compound & space group & system & functional & remark & result & experiment \\
\hline
Cu1 O7 Rb2 V2 & Cc, No. 9 & - & r2SCAN & - & largest on-site spin moment 0.620 Bohr magnetons & - \\
BiFeO3 & P4mm & +1.5% biaxial strain in the (001) plane & rev-vdW-DF2 & - & largest on-site spin moment 3.671 Bohr magnetons; strain energy E$_s$ 3.400 meV atom⁻¹; avg. in-plane stress (+ = tension) 2.820 GPa & BiFeO3 (R3c): ordered moment 3.9 μB (for Fe, give or take 0.2, including the spin that spreads onto neighbouring oxygen, at 5 K, by inelastic neutron scattering, on a single crystal) \\
VWN2Se2 & P4/mmm & +3% biaxial strain in the (001) plane, other dimensions held & r2SCAN+rVV10 & - & largest on-site spin moment 1.532 Bohr magnetons & - \\
Co2 O7 Rb2 Si2 & P$\bar{3}$1m, No. 162 & - & PBE+U & - & largest on-site spin moment 2.740 Bohr magnetons & - \\
Mg1 O6 Re1 Sr2 & Fm$\bar{3}$m, No. 225 & under 5 GPa & PBE & doubtful & largest on-site spin moment 0.707 Bohr magnetons & - \\
In1 Mn1 O6 Sr3 & C2/c, No. 15 & - & PBE+U & - & largest on-site spin moment 3.830 Bohr magnetons & - \\
ordered Ba$_{0.75}$Ca$_{0.25}$MnO$_3$ & P$\bar{3}$m1, No. 164 & - & HSE06 & not the ground state & largest on-site spin moment 3.018 Bohr magnetons & - \\
O9 Sr3 Ti1 V2 & P$\bar{3}$m1, No. 164 & - & PBE+U & - & largest on-site spin moment 1.780 Bohr magnetons & - \\
VCr2GaO6 & C2 & - & PBE+U & - & largest on-site spin moment 2.950 Bohr magnetons & - \\
Sr2MnZn2F10 & C2/m & - & r2SCAN & - & largest on-site spin moment 4.610 Bohr magnetons & - \\
Hf2TiVO8 & Cm & - & r2SCAN+rVV10 & - & largest on-site spin moment 0.995 Bohr magnetons & - \\
CrPS4 & - & sheet, -0.5% biaxial strain in its plane & PBEsol & - & largest on-site spin moment 2.601 Bohr magnetons; strain energy E$_s$ 0.536 meV atom⁻¹; average in-plane stress σ$_{2D}$ (+ tensile, − compressive) -0.370 N/m & - \\
Ir1 Sn1 V1 & P2$_1$/c, No. 14 & - & PBE & - & largest on-site spin moment 1.600 Bohr magnetons & - \\
VS2 & - & sheet, +1.5% uniaxial strain along a shortest lattice vector & PBE & - & largest on-site spin moment 0.943 Bohr magnetons; strain energy E$_s$ 1.797 meV atom⁻¹; 2D uniaxial stress σ (positive in tension) 1.329 N/m & - \\
Na2MnF6 & Fm-3m & - & rVV10+U & - & largest on-site spin moment 2.894 Bohr magnetons & - \\
MnPTe3 & C2 & - & rev-vdW-DF2 & - & largest on-site spin moment 2.492 Bohr magnetons & - \\
NaLaCo2F8 & I422 & - & PBE+U & - & largest on-site spin moment 2.790 Bohr magnetons & - \\
CdMnSe2 & R3m & - & PBE & not the ground state & largest on-site spin moment 4.335 Bohr magnetons & - \\
Cu2PtV2O7 & Imma & - & r2SCAN & - & largest on-site spin moment 0.000 Bohr magnetons & - \\
B4 Fe1 Na6 O10 & P$\bar{1}$, No. 2 & - & r2SCAN & - & largest on-site spin moment 3.660 Bohr magnetons & - \\
Al1 Fe1 In2 O6 & C2/m, No. 12 & - & PBEsol & doubtful & largest on-site spin moment 1.872 Bohr magnetons & - \\
Cd1 Cu1 O7 V2 & C2, No. 5 & - & LDA & - & largest on-site spin moment 0.569 Bohr magnetons & - \\
HgNi2P2O8 & Fddd & - & PBE+U & - & largest on-site spin moment 1.800 Bohr magnetons & - \\
Ba2 Cd3 Fe7 O14 & C2/m, No. 12 & - & r2SCAN & - & largest on-site spin moment 4.080 Bohr magnetons & - \\
double perovskite Ba$_2$LuRuO$_6$ & - & - & PBEsol & not the ground state; doubtful: the smearing may have much effect on the result & largest on-site spin moment 1.843 Bohr magnetons & ordered moment 2.43 μB (powder, for Ru, 5 K, elastic neutron scattering) \\
Ca2 In1 Mn1 O5 & Ima2, No. 46 & - & r2SCAN & - & largest on-site spin moment 3.750 Bohr magnetons & - \\
ordered Hf$_{1.5}$Zr$_{0.5}$V & Fd$\bar{3}$m, No. 227 & - & PBE & - & largest on-site spin moment 0.000 Bohr magnetons & - \\
Cs1 Fe1 S2 & Immm, No. 71 & uniaxial strain ∥ [010]: +1.5%, transverse dimensions constant & PBEsol & - & largest on-site spin moment 3.098 Bohr magnetons & - \\
Al3 Cr2 Si1 & Fd$\bar{3}$m, No. 227 & - & PBE & - & largest on-site spin moment 1.680 Bohr magnetons & - \\
B2 HfCo & Pm-3m & at 4 GPa & LDA & not the ground state; doubtful & largest on-site spin moment 0.000 Bohr magnetons & - \\
gadolinium(II) oxide & R3m, No. 160 & - & r2SCAN & - & largest on-site spin moment 6.845 Bohr magnetons & - \\
Au1 Cs1 F6 Mn1 & Imma, No. 74 & - & PBE+U & - & largest on-site spin moment 3.630 Bohr magnetons & - \\